Calculated properties

PET-OMat-S+D3(BJ) (machine-learned potential) run on C7H9N (Fdd2), at 0.5 gigapascals finished: average volume per atom = 8.6 Å^3/atom [expt.: C7H9N (Fdd2) at ambient pressure: volume = 9.48 Å³/atom (120 K, diffraction)]
HSE06 hybrid DFT run on monoclinic Cu2S3Si finished: average volume per atom = 17.8 Å^3/atom
rVV10 run on C4H6N2S2Pb (Pmmn) finished: average volume per atom = 14.2 Å^3/atom
GFN1-xTB (tight binding) run on Ga4As3Sb (R3m) finished: average volume per atom = 25.3 Å^3/atom
TM run on ScAuAg (I4mm) finished: average volume per atom = 18.1 Å^3/atom
PET-OMAD-S (machine-learned potential) run on CuSb3Ti2 (P-4m2) finished: average volume per atom = 19.2 Å^3/atom [expt.: volume = 22.18 Å³/atom (diffraction)]
DFT-LDA run on Br2MoO (C2/m) finished: average volume per atom = 20.1 Å^3/atom
DFT (PBEsol) run on RhSn (Pm-3m) finished: average volume per atom = 16.7 Å^3/atom [expt.: RhSn (P213): volume = 16.92 Å³/atom (diffraction)]